Calculated properties

We ran DFT (r2SCAN) on Cu2HgSiO4 [Pmn21] (-2.25% uniaxial strain along [010]) and found that its longest distance from Cu to its first shell of neighbours is 2.185 Å and its mean transverse strain is 0.618 %.
We ran GFN1-xTB (tight binding) on Ga6PAs5 [Cm] (-2% biaxial strain in the (010) plane) and found that its volume is 23.2 Å³/atom.
When Co5NiSn6 [Cmmm] is calculated with PBEsol+DMFT, the largest lasting moment of a d shell in the paramagnet is 0.431 μB, the largest instantaneous moment of a d shell is 1.387 μB and the mass enhancement of the quasiparticles is 1.623.
When La3Co7Pd2 [R-3m] is calculated with optB88-vdW, the density of states within about 0.4 eV of the Fermi level is 1.205 states/eV per atom, the spin polarisation near the Fermi level is -57.93 % and the largest spin moment on one atom is 1.246 μB.
When a sheet of Sn3TeSeS4 is calculated with rSCAN (remark: doubtful), the hole mass (harmonic mean over directions) is 0.587 m_e.
We ran vdW-DF-cx+SOC on CoNi2Sn3 [P-3m1] and found that its calculated band gap is 0.00 eV.
We ran r²SCAN+D3(BJ) on C10H2Cl2O2S2 [P21/c] (remark: without LO-TO splitting) and found that its top optical phonon is 3243 cm-1.
When Li2BeSnSe4 [I-4] is calculated with DFT (PBEsol), the volume is 22.8 Å³/atom.
We ran DFT (r2SCAN) on Ta12Os3Ir [I4/mmm] and found that its energy of formation is -0.33 eV/atom.
We ran DFT (r2SCAN) on Ti4MoIr3 [I4/mmm] and found that its density of states within about 0.2 eV of the Fermi level is 0.508 states/eV per atom, its shear modulus (Hill average) is 79.18 GPa, its Young's modulus (Hill average) is 213.3 GPa, its elastic constant C11 is 364.7 GPa, its elastic constant C12 is 164.5 GPa and its elastic constant C13 is 155.8 GPa.
We ran optB88-vdW on LaNiO3 [R-3c] (+2.4% uniaxial strain along [1-100]) and found that its calculated band gap is 0.00 eV. In the lab, unstrained LaNiO3 (R-3c) shows a band gap of 0 eV (a metal, no gap).
We ran PET-OMat-S (machine-learned potential) on CsCl-type MnRh and found that its volume is 13.9 Å³/atom. As measured, MnRh (Pm-3m) has a volume of 14.10 Å³/atom (diffraction).